- Ga3 In2 N5 (space group R3m): PET-OMAD-S (machine-learned potential) volume 13.0 Å³ per atom
- Br6 La1 Rb1 Sn1 (space group P312), +1% biaxial strain in the (11-20) plane: GGA-PBEsol volume 41.0 Å³ per atom
- Ga1 N2 Sc1 (space group C2/m): HSE volume 10.4 Å³ per atom
- ZnHfO3 (space group R3c), +1.5% uniaxial strain along [1-100]: CHGNet 0.3.0 (machine-learned potential) volume 11.8 Å³ per atom
- As6 Hf4 Pb1 Si1 (space group I-42m): PET-OMat-S (machine-learned potential) volume 19.8 Å³ per atom
- ScAlN2 (space group P4/mmm): DFT-LDA volume 9.7 Å³ per atom
- Ac2 Lu2 S1 Te5 (space group Cm), -2.4% biaxial strain in the (010) plane: PET-MAD-S 1.6 (machine-learned potential) volume 31.8 Å³ per atom
- Nb1 Zr5 (space group C2/m): MACE-MPA-0 (machine-learned potential) volume 22.4 Å³ per atom
- SiGe (space group Iba2): r²SCAN volume 19.6 Å³ per atom
- F6 Hg1 Mg1 Rb2 (space group Fm-3m): mBEEF volume 16.1 Å³ per atom
- Al5P3O3 (space group Pmm2): GGA-PBEsol volume 17.8 Å³ per atom
- Al2 In3 P1 Sb4 (space group R3m), +3% biaxial strain in the (0001) plane: r²SCAN volume 32.2 Å³ per atom
- Al3 Li2 Ni1 Y3 (space group P-62m): GGA-PBEsol volume 19.7 Å³ per atom
- S1 Se2 Zn3 (space group Cmc21): r²SCAN volume 21.6 Å³ per atom
- Au3 Pd1 Ta2 (space group P4mm): MACE-MPA-0 (machine-learned potential) volume 17.1 Å³ per atom
- Mn1 Ti3 (space group Immm): HSE volume 15.1 Å³ per atom
- AlB2 (space group P6/mmm), +2.4% uniaxial strain along [11-20]: r²SCAN volume 8.6 Å³ per atom
- Ga2 Ge1 Rb2 Si1 (space group P-6m2): GGA-PBEsol volume 28.9 Å³ per atom
- L10 TaIr, +1% uniaxial strain along [100]: PET-OMAD-S (machine-learned potential) volume 15.7 Å³ per atom; vs measured: unstrained TaIr (Pmma): volume 15.47 Å³/atom (diffraction)
- CaNiAg4 (space group P-6m2): r²SCAN+rVV10 volume 19.0 Å³ per atom
- In1 N1 O1 Zn1 (space group Pmc21): GGA-PBEsol volume 13.7 Å³ per atom
- Ag1 Ga1 In1 (space group Ima2): r²SCAN volume 20.2 Å³ per atom
- Co1 Fe2 Ge1 (space group P4/mmm), +0.5% biaxial strain in the (100) plane: r²SCAN volume 12.3 Å³ per atom
- Au1 In1 N2 Zr4 (space group P-6m2): r²SCAN volume 17.0 Å³ per atom